First-principles data

crystal & symmetry & system & theory & remark & result & observed \\
\hline
KBi$_{2}$NbO$_{6}$ & C2/m & - & r²SCAN & - & volume per atom 15.8 Å3/atom & - \\
Na2CdZn3AlGaSe8 & P1 & on the lattice of Na2CdZn3AlGaS8 & r²SCAN & doubtful: this method may have relaxed the cell to another structure than the given one & calculated band gap 2.46 eV & - \\
γ-SrRh$_{2}$As$_{2}$ & - & - & PBEsol & - & lowest Γ-point phonon frequency excluding acoustic modes (imaginary reported as negative) 99.34 cm-1 & - \\
Ba$_{2}$MgAu & Amm2 & - & r²SCAN & - & bulk resistivity at room temperature 70.1 μΩ cm & - \\
C$_{2}$Si$_{3}$Ge$_{5}$ & R3m & - & PBEsol & - & formation energy 0.46 eV atom⁻¹ & - \\
In$_{2}$GaAuO$_{6}$ & P$\bar{1}$ & - & r²SCAN0+SOC & - & calculated band gap 4.28 eV & - \\
La$_{2}$MnO$_{4}$ & I4/mmm & - & PBEsol+SOC & - & N(E) within ~0.4 eV of E$_{F}$ 0.242 states/eV per atom; highest spin moment of any atom 2.746 μ_B; magnitude of the largest atomic orbital magnetic moment 0.038 μ_B & - \\
wurtzite GaAs & - & - & r²SCAN & - & volume per atom 22.7 Å3/atom & GaAs (F-43m): volume 22.59 Å³/atom (diffraction) \\
NaBiTi$_{2}$O$_{6}$ & Imm2 & - & SCAN+rVV10 & - & calculated band gap 2.63 eV & Na0.5Bi0.5TiO3 (alloy, R3c): optical gap 3.03 eV (ceramic, direct-gap Tauc extrapolation, UV-visible Tauc plot) \\
BaMgSe$_{2}$ & P6$_{3}$/mmc & - & HSE12+SOC & - & volume per atom 27.3 Å3/atom & - \\
RbK2ReO4 & I-4 & +1.6% biaxial strain in the (001) plane & PBEsol & without LO-TO splitting & highest optical phonon frequency at Γ 845 cm-1 & - \\
TaHf$_{2}$AlB$_{8}$ & P6/mmm & in the unit cell of TaNb$_{2}$AlB$_{8}$ & PBEsol & - & bulk resistivity at room temperature 11.2 μΩ cm & - \\
AgRuGa & Pmmm & - & PBEsol & - & volume per atom 17.8 Å3/atom & - \\
Ta$_{2}$VSi$_{2}$Ge & Cmmm & - & r²SCAN & - & volume per atom 15.1 Å3/atom & - \\
Al$_{3}$NbO$_{7}$ & Cmcm & - & SevenNet-l3i5 (machine-learned potential) & - & polycrystalline shear modulus in the Voigt-Reuss-Hill approximation 48.52 GPa; VRH Young's modulus 123.4 GPa; polycrystalline Poisson's ratio ν (Hill average) 0.272; longitudinal wave velocity of the polycrystalline aggregate 6.782 km/s; polycrystalline shear wave velocity 3.798 km/s; Debye temperature from elastic constants 537.6 K & - \\
SbBP$_{2}$ & P3m1 & - & r²SCAN & - & calculated band gap 0.00 eV & - \\
Sn$_{3}$Si$_{5}$ & R3m & at 2 GPa & BLYP & - & N(E) within ~0.2 eV of E$_{F}$ 0.032 states/eV per atom & - \\
IrB & P$\bar{6}$m2 & - & r²SCAN & without LO-TO splitting & highest optical phonon frequency at Γ 555 cm-1 & - \\
CaAg$_{2}$Sn & P4/mmm & - & HSE06 & - & incompressibility 53 GPa & - \\
NbIr$_{4}$ & I4/m & - & HISS & without LO-TO splitting & highest optical phonon frequency at Γ 201 cm-1 & - \\
MgCdSn$_{2}$Sb$_{4}$ & I$\bar{4}$ & - & SevenNet-l3i5 (machine-learned potential) & - & lowest Γ-point phonon frequency excluding acoustic modes (imaginary reported as negative) 28.11 cm-1 & - \\
InGaAsSb & Pmm2 & - & HSE06 & - & calculated band gap 0.30 eV & - \\
NiAlGe & F$\bar{4}$3m & - & r²SCAN & - & volume per atom 14.6 Å3/atom & - \\
Mg$_{2}$Cd$_{2}$ZnTe$_{5}$ & R3m & +3.38% [0001]/[1$\bar{1}$00] shear strain & r²SCAN & - & E(ε) − E(0) 1.490 meV atom⁻¹; tangential stress 0.421 GPa & - \\